First-principles data

Within DFT (r2SCAN), Al2O3 (space group C2/m) is found to have an atomic volume of 8.8 Å3/atom. In the lab, it shows a volume of 9.37 Å³/atom (diffraction).
BeNa2O2 (space group P2_1/c) was studied in DFT (r2SCAN), where its atomic volume equals 11.6 Å3/atom. Experimentally, BeNa2O2 (P21) has a volume of 11.89 Å³/atom (diffraction).
Mn3Au (space group Fm-3m) was studied in DFT (r2SCAN), where its atomic volume equals 15.8 Å3/atom.
Au2Sr3O4 (space group C2/m) was studied in DFT (r2SCAN), where its atomic volume equals 17.9 Å3/atom.
Zn2La2BN3 (space group Immm) was studied in DFT (r2SCAN), where its atomic volume equals 15.7 Å3/atom.
Within r2SCAN+U, MnSi2B2O8 (space group P2_1/c) is found to have an atomic volume of 10.2 Å3/atom.
Within DFT (r2SCAN), AlBe2PN4 (space group Pnma) is found to have an atomic volume of 8.6 Å3/atom.
Within r2SCAN+rVV10, WZrSe4 (space group P2/m) is found to have an atomic volume of 23.8 Å3/atom.
AlN9 (space group R-3m) was studied in DFT (r2SCAN), where its atomic volume equals 31.1 Å3/atom.
V2HfO5 (space group R-3m) was studied in r2SCAN+U, where its atomic volume equals 11.4 Å3/atom.
BaTi3N4 (space group P4/nmm) was studied in DFT (r2SCAN), where its atomic volume equals 13.0 Å3/atom.
Within r2SCAN+rVV10, B3AsP2 (space group Imm2) is found to have an atomic volume of 12.2 Å3/atom.
MoInZnO4 (space group Imma) was studied in r2SCAN+U, where its atomic volume equals 12.4 Å3/atom.
Ga2Mg2O5 (space group P-1) was studied in DFT (r2SCAN), where its atomic volume equals 9.9 Å3/atom.
Within r2SCAN+rVV10, PdNbS3 (space group Pm) (non-spin-polarized) is found to have an atomic volume of 18.8 Å3/atom.
Zn2Hf (space group P6_3/mmc) was studied in DFT (r2SCAN), where its atomic volume equals 16.6 Å3/atom. Experiment gives Zn2Hf (Fd-3m) a volume of 16.34 Å³/atom (diffraction).
Nb3Si2 (space group P4/mbm) (non-spin-polarized) was studied in DFT (r2SCAN), where its atomic volume equals 15.9 Å3/atom.
Al2C (space group P-3m1) was studied in DFT (r2SCAN), where its atomic volume equals 13.7 Å3/atom.
BeCd2HgTe4 (space group I-42m) was studied in r2SCAN+rVV10, where its atomic volume equals 31.0 Å3/atom.
Cu2O3 (space group Cmmm) was studied in DFT (r2SCAN), where its atomic volume equals 9.9 Å3/atom.
In4C3H10SF12 (space group Cm) was studied in DFT (r2SCAN), where its atomic volume equals 11.8 Å3/atom.
HfMn (space group C2/m) was studied in DFT (r2SCAN), where its atomic volume equals 17.5 Å3/atom.
Within DFT (r2SCAN), Co4NiIr5 (space group P2/m) is found to have an atomic volume of 12.8 Å3/atom.
Within DFT (r2SCAN), Al3C (space group P2_1/m) is found to have an atomic volume of 13.8 Å3/atom.
MoAgAsS (space group R3m) was studied in r2SCAN+rVV10, where its atomic volume equals 17.8 Å3/atom.
Within r2SCAN+rVV10, zinc-blende AlP (space group F-43m) is found to have an atomic volume of 20.5 Å3/atom.
Within r2SCAN+rVV10, Au3MoP2 (space group Pm) is found to have an atomic volume of 16.1 Å3/atom.
Within DFT (r2SCAN), ScSb3S6 (space group P2_1/m) is found to have an atomic volume of 25.5 Å3/atom.
Within r2SCAN+U, V4MgO5 (space group C2/m) is found to have an atomic volume of 9.9 Å3/atom.
IrPt2O6 (space group P4_2/mnm) was studied in DFT (r2SCAN), where its atomic volume equals 10.8 Å3/atom.
Y2HgS4 (space group I-4m2) was studied in r2SCAN+rVV10, where its atomic volume equals 22.9 Å3/atom.
Within r2SCAN+rVV10, TiCoLa2S5 (space group P2_1/c) is found to have an atomic volume of 20.3 Å3/atom.